DFT results

| Crystal | Symmetry | expt. | Theory | Result |
|---|---|---|---|---|
| Sr2C6(CO3)F2 | Amm2 | - | HSE06 | calculated direct band gap 0.30 eV |
| Cu2BH3S4 | Cm | - | HSEsol | calculated direct band gap 3.15 eV; mass density 3.38 g/cm3; signed distance to the hull of all other phases (positive above) 27 meV/atom |
| CaLa2S4 | I-42d | CaLa2S4 (Th3P4 type, I-43d): band gap = 2.7 eV (powder) | HSE06 | calculated direct band gap 3.10 eV |
| Li2LuScO4 | P2_1/m | - | r²SCAN | calculated direct band gap 4.53 eV |
| Pd3As5Br21 | P-1 | - | HSE06 | calculated direct band gap 2.37 eV |
| CuAlCl4 | P-42c | optical gap = 4.39 eV (powder, diffuse reflectance) | HSE06 | calculated direct band gap 4.70 eV |
| Co4I3Br9 | R32 | - | HSE06 | calculated direct band gap 2.12 eV; calculated E_gap with SO coupling 1.96 eV |
| Nb2B3Br15 | P3 | - | HSE06 | calculated direct band gap 1.68 eV |
| K2TiO3 | Cmcm | - | PBE | calculated direct band gap 3.49 eV |
| Hg2NI | P63/mmc | - | HSE06 | calculated direct band gap 1.75 eV |
| K2NaAl(BO3)2 | P-3m1 | - | r²SCAN | calculated direct band gap 4.62 eV |
| NaHfReH6 | F-43m | - | HSE06 | calculated direct band gap 3.48 eV |